formula & space group & system & method & remark & calculated bandgap [eV] & observed \\
\hline
LiMgVO4 & Cmcm & - & HSE06 & - & 5.04 & band gap = 3.43 eV (powder, UV-Vis diffuse reflectance) \\
chalcopyrite magnesium germanium diarsenide & - & - & HSE06 & - & 1.51 & - \\
titanium nitride fluoride (TiNF) & No. 166 & - & HSE06 & - & 2.58 & - \\
Ca2YO2(PO4) & No. 36 & - & GW (G0W0@r²SCAN) & - & 6.47 & - \\
NaNbB2O6 & Cc & - & r²SCAN & - & 3.92 & - \\
NaLuO2 & R-3m & - & GW (G0W0@r²SCAN) & - & 6.45 & - \\
rock-salt caesium bromide & No. 225 & - & r²SCAN & - & 4.90 & CsBr (CsCl type, Pm-3m): band gap = 7.3 eV (mostly low-temperature values) \\
Li2BeO2 & No. 122 & - & GW (G0W0@r²SCAN) & - & 9.98 & - \\
BaCdZnO3 & No. 12 & - & HSE06 & - & 2.27 & - \\
Li2ZnAl2O5 & No. 12 & - & DD-r²SCANH with spin-orbit coupling & - & 7.98 & - \\
α-zirconium nitride iodide & No. 59 & - & HSE06 & - & 2.15 & - \\
SmRuGe & P4/nmm & - & PBEsol & 4f levels left out & 0.00 & - \\
Hf4Zn2C3 & No. 166 & - & PBEsol & - & 0.00 & - \\
ordered Mg0.25Hg0.5Cd0.25S & No. 115 & - & HSE06 & - & 1.12 & - \\
Li3LuI6 & C2/m & - & r²SCAN+rVV10 & - & 3.65 & - \\
Zr3Tc2Ga3B & No. 193 & - & r²SCAN & - & 0.00 & - \\
barium monosilicide (BaSi) & No. 62 & - & PBE & - & 0.00 & - \\
La2Co8B8H & P-1 & no spin & r²SCAN & - & 0.00 & - \\
Na2PtO2 & No. 71 & - & GW (G0W0@r²SCAN) & - & 3.62 & - \\
LiYO2 & No. 62 & - & HSE06 & - & 6.34 & - \\
WSeBr & No. 216 & - & HSE06+D3 & - & 1.88 & - \\
Ac2SnTe & No. 166 & - & r²SCAN & - & 0.00 & - \\
ordered Cs0.5Li0.5H & No. 64 & - & HSE06 & - & 4.36 & - \\
ordered Y2Ge1.5Si0.5O7 & No. 166 & - & HSE06 & - & 5.39 & - \\